Computed values

## Cr6FeNi5 [Immm]
MEAM (force field) results
minimum optical phonon frequency ω_min at the Γ point (imaginary modes negative): 81.31 1/cm

## tetragonal Mo1 Nb5 Pt4 [P4/mmm, No. 123]
vdW-DF3-opt2 results
average DOS within approximately ±0.2 eV of the Fermi level: 1.040 states/eV per atom

## orthorhombic carbon disulfide [Cmce, No. 64]
GW (G0W0 from r²SCAN) results
calculated minimum direct band gap: 6.239 eV

## orthorhombic Co2 Pd3 [Cmmm, No. 65]
AM05 results
average DOS within approximately ±0.2 eV of the Fermi level: 1.072 states/eV per atom
spin polarisation in the vicinity of the Fermi level: -74.77 %
largest on-site spin moment: 1.931 Bohr magnetons

## GaAl5B2N8 [P3m1]
PET-OMat-S (machine-learned potential) results
VRH shear modulus G: 91.12 GPa
Hill-averaged Young's modulus: 238.8 GPa
C11: 317.4 GPa
C12: 189.2 GPa
C13: 99.32 GPa
C33: 484.7 GPa

## tetragonal Ag1 Ca2 Pt4 Sb3 [P-4m2, No. 115]
HISS+SOC results
remark: doubtful
average DOS within approximately ±0.2 eV of the Fermi level: 0.295 states/eV per atom

## monoclinic Hf4 N4 V1 Zr1 [Cm, No. 8]
MACE-MPA-0 (machine-learned potential) results
compression modulus: 193 GPa

## cubic Co1 Mg1 Mn2 [F-43m, No. 216]
DFT-LDA results
remark: doubtful
average volume per atom: 12 Å³/atom

## trigonal Mo1 O9 Pb3 Y2 [P-3m1, No. 164]
HSE results
average volume per atom: 15 Å³/atom

## Li2Al2SiS6 [Cc], on the lattice of Li2Ga2SiS6
r²SCANh results
calculated minimum direct band gap: 4.086 eV

## rhombohedral As2 O4 Sr3 Te2 [R-3m, No. 166]
HISS+SOC results
calculated minimum direct band gap: 2.335 eV

## monoclinic Cd6 S2 Se3 Te1 [Pm, No. 6], +1.6% uniaxial strain along [001], other dimensions held
PBEsol+D3 results
hole effective mass (harmonic mean over directions): 0.175 m_0

## trigonal Cs1 F6 K1 Te1 [P312, No. 149]
GGA-PBEsol results
E_f: -2.5 eV atom⁻¹

## orthorhombic Br1 Cl3 Cs2 Yb1 [Cmmm, No. 65]
r²SCAN results
remark: doubtful
hole effective mass (harmonic mean over directions): 3.142 m_0

## orthorhombic Cu1 Fe1 Ti3 [Fmmm, No. 69]
EAM (force field) results
remark: without LO-TO splitting
highest optical phonon frequency at Γ: 329 1/cm

## rhombohedral Cd2 S4 Se3 Zn5 [R3m, No. 160]
PET-MAD-S 1.6 (machine-learned potential) results
E_f: -0.9 eV atom⁻¹

## cubic Nb3 Ru1 [Pm-3n, No. 223]
r²SCAN results
remark: doubtful: two programs disagree under PBEsol
index of refraction at 589 nm: 4.255

## monoclinic Nb1 Ta1 Te8 V1 W1 [Cm, No. 8], +3% biaxial strain in the (100) plane
DFT-LDA results
average DOS within approximately ±0.4 eV of the Fermi level: 0.629 states/eV per atom
spin polarisation in the vicinity of the Fermi level: -7.40 %
largest on-site spin moment: 1.219 Bohr magnetons

## tetragonal Al4 As4 In1 Sb1 [I-4m2, No. 119]
GGA-PBEsol results
C13: 49.21 GPa
C33: 93.11 GPa
C44: 43.30 GPa
VRH Poisson's ratio: 0.277
empirical Vickers hardness estimate: 5.088 GPa
longitudinal wave velocity of the polycrystalline aggregate: 5.068 km/s

## rhombohedral Sb3 Sn1 [R-3m, No. 166]
PET-MAD-S 1.6 (machine-learned potential) results
E_f: 0.0 eV atom⁻¹

## cubic Mo1 S3 Sr1 [Pm-3m, No. 221], at 6 GPa
HSE results
calculated band gap E_g: 0.0 eV

## orthorhombic B1 Mg2 Pt4 [Cmmm, No. 65], at 6 GPa
HSE results
average DOS within approximately ±0.2 eV of the Fermi level: 0.221 states/eV per atom

## YGaSnSi [P4/mmm], +1% biaxial strain in the (110) plane
r²SCAN results
lattice strain perpendicular to the (110) planes: -0.622 %

## orthorhombic Al4 Co2 Ta1 Ti1 [Pmm2, No. 25], +0.75% biaxial strain in the (010) plane
PET-OMat-S (machine-learned potential) results
strain energy per atom: 1.165 meV per atom
average in-plane stress (tensile positive): 1.678 GPa

## hexagonal ordered Hf0.25Zr0.75P [P-6m2, No. 187], P-6m2 order with 20% unlike pairs
r²SCAN results
ρ_calc: 6.465 g/cm³
avg. NN distance r_NN: 2.609 Å
unit-cell parameter a: 3.697 Å
lattice parameter c: 25.01 Å

## orthorhombic Al7 Nb2 Ru1 Ti2 [Imm2, No. 44]
PET-OMat-S (machine-learned potential) results
VRH shear modulus G: 67.02 GPa
Hill-averaged Young's modulus: 171.5 GPa
VRH Poisson's ratio: 0.280
longitudinal wave velocity of the polycrystalline aggregate: 6.625 km/s
transverse sound velocity v_t of the polycrystalline aggregate: 3.663 km/s
Debye temperature from elastic constants: 483.9 K

## rhombohedral F6 K1 U1 [R-3, No. 148]
HSE results
remark: doubtful
minimum optical phonon frequency ω_min at the Γ point (imaginary modes negative): 47.88 1/cm

## orthorhombic Cd1 Hg3 Se3 Te1 [Amm2, No. 38], on the lattice of MgHg3Se3Te
GGA-PBEsol results
calculated band gap E_g: 0.0 eV

## tetragonal ordered Si0.5Ge0.5 [P4_322, No. 95]
GFN1-xTB (tight binding) results
average volume per atom: 23 Å³/atom

## Fe6InSb [P4/mmm]
PET-OMat-S (machine-learned potential) results
VRH shear modulus G: 56.20 GPa
Hill-averaged Young's modulus: 145.6 GPa
C11: 158.6 GPa
C12: 102.5 GPa
C13: 96.08 GPa
C33: 159.2 GPa

## SiS2 [Pa-3]
DFT-LDA results
average volume per atom: 15 Å³/atom
experimental value: SiS2 (I-42d): volume 21.34 Å³/atom (diffraction)

## ZnTlN3O6 [R3]
HSE results
calculated minimum direct band gap: 3.968 eV